Simulation summary

crystal & symmetry & system & theory & remark & result & lab value \\
\hline
GaAlNP & R3m & - & HSE06 hybrid DFT & - & formation energy -0.46 eV per atom & - \\
MoWN2 & P-6m2 & - & PBEsol+DMFT & - & largest lasting moment of a d shell in the paramagnet 0.151 μB; largest instantaneous moment of a d shell 1.732 μB; mass enhancement of the quasiparticles 1.086 & - \\
LiRh$_2$Mg intermetallic & Fm$\bar{3}$m & - & GAM & - & elastic constant C44 48.99 GPa; Poisson's ratio (Hill average) 0.328 & - \\
RuPtAl$_2$ intermetallic & P4/mmm & - & optPBE-vdW & - & elastic constant C13 138.2 GPa; elastic constant C33 298.4 GPa; elastic constant C44 103.4 GPa; Poisson's ratio (Hill average) 0.277; longitudinal speed of sound in a polycrystal 5.682 km/s; transverse speed of sound in a polycrystal 3.157 km/s & - \\
SiS$_2$ & P6$_3$22 & - & DFT (PBEsol) & - & volume 27.7 Å³ per atom & SiS2 (I-42d): volume 21.34 Å³/atom (diffraction) \\
strontium lead bromide (SrPbBr$_4$) & P4/mmm & - & MS1 & - & mean electron effective mass 0.40 electron masses & - \\
In2BiSbS6 & Pmn21 & - & DFT (PBEsol) & - & longitudinal speed of sound in a polycrystal 3.327 km/s; transverse speed of sound in a polycrystal 1.784 km/s; elastic Debye temperature 207.3 K & - \\
WRu$_2$Li intermetallic & Fm$\bar{3}$m & - & DFT (PBEsol) & - & electron-phonon coupling constant λ 0.529; electrons' mean free path at 300 K 4.559 nm & - \\
MnRh2Al3 & P4/mmm & +3% biaxial strain in the (110) plane & HSE06 hybrid DFT & - & lowest optical phonon at the zone centre (negative if imaginary) 89.73 cm⁻¹ & - \\
Au2AlGaS4 & I-4 & - & r²SCAN+rVV10 & - & mean electron effective mass 0.14 electron masses & - \\
BaZn2GaSi & I4mm & - & HSE06 hybrid DFT & - & density of states within about 0.2 eV of the Fermi level 0.270 states/eV per atom & - \\
HgMnPd & P4/nmm & - & rMS-RPBEl & not the ground state & calculated band gap 0.00 eV & - \\
Al$_5$PAs$_3$Sb & Imm2 & - & DFT (PBEsol) & without LO-TO splitting & highest zone-center phonon frequency 413 cm⁻¹ & - \\
Cs2AuBr & R-3m & - & r²SCAN+D3(BJ) & - & calculated smallest direct gap 3.476 eV & - \\
AlSeCl7 & P1 & at 8 GPa & r²SCAN+D3(BJ) & without LO-TO splitting & highest zone-center phonon frequency 581 cm⁻¹ & - \\
SnSeTe & P-3m1 & on the lattice of PtSeTe & MGGAC & - & density of states within about 0.2 eV of the Fermi level 0.326 states/eV per atom & - \\
hafnium tantalum niobium carbide (HfTa$_2$NbC$_4$) & P4/mmm & - & DFT (PBEsol) & - & bulk modulus 312 GPa & - \\
cesium potassium silver antimonide (CsKAgSb) & P2$_1$/m & - & HSE06 hybrid DFT & - & calculated band gap 1.53 eV & - \\
MgIn$_3$ intermetallic & Fmmm & - & r2SCAN meta-GGA & - & lattice constant c 9.435 Å; density 6.292 g/cm³; mean distance from In to its 12 nearest neighbours 3.254 Å & - \\
lanthanum silver silicide (La$_2$AgSi) & Pmmm & - & MS-B86bl & - & density of states within about 0.2 eV of the Fermi level 0.719 states/eV per atom; mean Fermi velocity 3.555 10⁵ m/s & - \\
Hf$_2$PtS$_5$Se & P3m1 & +1% uniaxial strain along [1-100] & r²SCAN+D3(BJ) & - & lowest optical phonon at the zone centre (negative if imaginary) 20.82 cm⁻¹ & - \\
PtNiS4 & P2/m & - & vdW-DF-C09 & doubtful: it relaxed to a cell whose proportions differ from the given one's by over 8%; without LO-TO splitting & highest zone-center phonon frequency 351 cm⁻¹ & - \\
strontium osmium oxide (SrOs$_2$O$_6$) & P$\bar{3}$1m & - & rMGGAC & - & calculated band gap 0.00 eV & - \\
lithium palladium hydride (Li$_2$PdH$_6$) & Fm$\bar{3}$m & - & DFT-LDA & without LO-TO splitting & highest zone-center phonon frequency 1993 cm⁻¹ & - \\